PtNi$_2$Al (space group I-4m2) | hybrid DFT (HSE06) | volume per atom 13 Å^3/atom
HfZrN$_2$O (space group I4mm), under an applied pressure of 3 GPa | MS0 | volume per atom 17 Å^3/atom
CsBaF3 (space group R3c) | SevenNet-0 (machine-learned potential) | volume per atom 26 Å^3/atom
Mg$_2$Cd$_3$S$_2$Te$_3$ (space group Imm2) | DFT-PBEsol | volume per atom 29 Å^3/atom
SnGe$_2$ (space group C2/m) | DFT-PBEsol | volume per atom 27 Å^3/atom
Nb$_2$Mo$_3$ (space group R-3m), under an applied pressure of 6 GPa | DFT-PBEsol | volume per atom 16 Å^3/atom
In$_2$BiSbO$_8$ (space group Immm) | vdW-DF-C09 | volume per atom 13 Å^3/atom
Na5Sn2 (space group R-3m) | hybrid DFT (HSE06) | volume per atom 27 Å^3/atom
ordered Ba$_{0.2}$Sr$_{0.8}$Te (space group C2/m) | PBEsol+D3 | volume per atom 37 Å^3/atom
CaZr$_2$Ir$_2$ (space group I4/mmm), biaxial ε$_∥$ = +1.5%, (001) plane | LAK | volume per atom 23 Å^3/atom
ZrNbSiC (space group P6$_3$mc) | r²SCAN-L | volume per atom 15 Å^3/atom
RuRhP (space group F-43m) | BLYP | volume per atom 15 Å^3/atom
Ca2Zn2SiGa (space group P-6m2) | DFT-PBEsol | volume per atom 20 Å^3/atom
CdSnAsSb (space group R3m) | HSE12 | volume per atom 31 Å^3/atom
RuPt$_2$Zn (space group P4/mmm) | SCAN | volume per atom 14 Å^3/atom
Ba$_4$PN (space group P2/m) | DFT-PBEsol | volume per atom 40 Å^3/atom
chalcopyrite zinc silicon diarsenide (space group I-42d), under an applied pressure of 0.5 GPa | PBEsol+D3 | volume per atom 21 Å^3/atom
TaMoSi$_2$As$_2$ (space group P4mm) | DFT (r2SCAN) | volume per atom 16 Å^3/atom
L10 AuCu, -1% [110] uniaxial strain | hybrid DFT (HSE06) | volume per atom 15 Å^3/atom; vs measured: unstrained AuCu (P4/mmm): volume = 14.39 Å³/atom (diffraction)
B2 ruthenium monoaluminide (space group Pm-3m), biaxial ε$_∥$ = -1%, (110) plane | PET-MAD-S 1.6 (machine-learned potential) | volume per atom 13 Å^3/atom; vs measured: unstrained RuAl (Pm-3m): volume = 13.39 Å³/atom (diffraction)
zincblende magnesium selenide | PET-OMat-S (machine-learned potential) | volume per atom 27 Å^3/atom
Ag$_2$Zn$_2$AlGaSe$_6$ (space group P1) | r²SCAN50 | volume per atom 24 Å^3/atom
ordered Mg$_{0.2}$Hg$_{0.8}$Se (space group I-4m2) | BLYP+D3(BJ) | volume per atom 28 Å^3/atom
CN$_2$OS$_2$ (space group P2$_1$2$_1$2$_1$), under an applied pressure of 2 GPa | HSE06+D3(BJ) | volume per atom 15 Å^3/atom
HfTi$_2$NbN$_4$ (space group Pmm2) | DFT (r2SCAN) | volume per atom 10 Å^3/atom
CsRbK$_2$Cd$_4$As$_4$ (space group C2/m) | DFT (r2SCAN) | volume per atom 32 Å^3/atom
LaPdGe$_2$Si (space group I4mm), biaxial ε$_∥$ = -1%, (100) plane | DFT (r2SCAN) | volume per atom 19 Å^3/atom
MgSc$_2$In (space group Pmmm) | HSE12s | volume per atom 23 Å^3/atom
Ga$_6$N$_3$PAs$_2$ (space group P31m) | PET-OMAD-S (machine-learned potential) | volume per atom 16 Å^3/atom
SrGaB$_2$S$_3$O$_3$ (space group P1) | DFT-PBEsol | volume per atom 15 Å^3/atom
EuAgSeF (space group P4/nmm), +2% [110] uniaxial strain | DFT (r2SCAN) | volume per atom 20 Å^3/atom; vs measured: unstrained EuAgSeF (P4/nmm): volume = 19.89 Å³/atom (293 K, diffraction)
Ti$_2$CoIr$_2$CuGa$_2$ (space group P-4m2) | hybrid DFT (HSE06) | volume per atom 14 Å^3/atom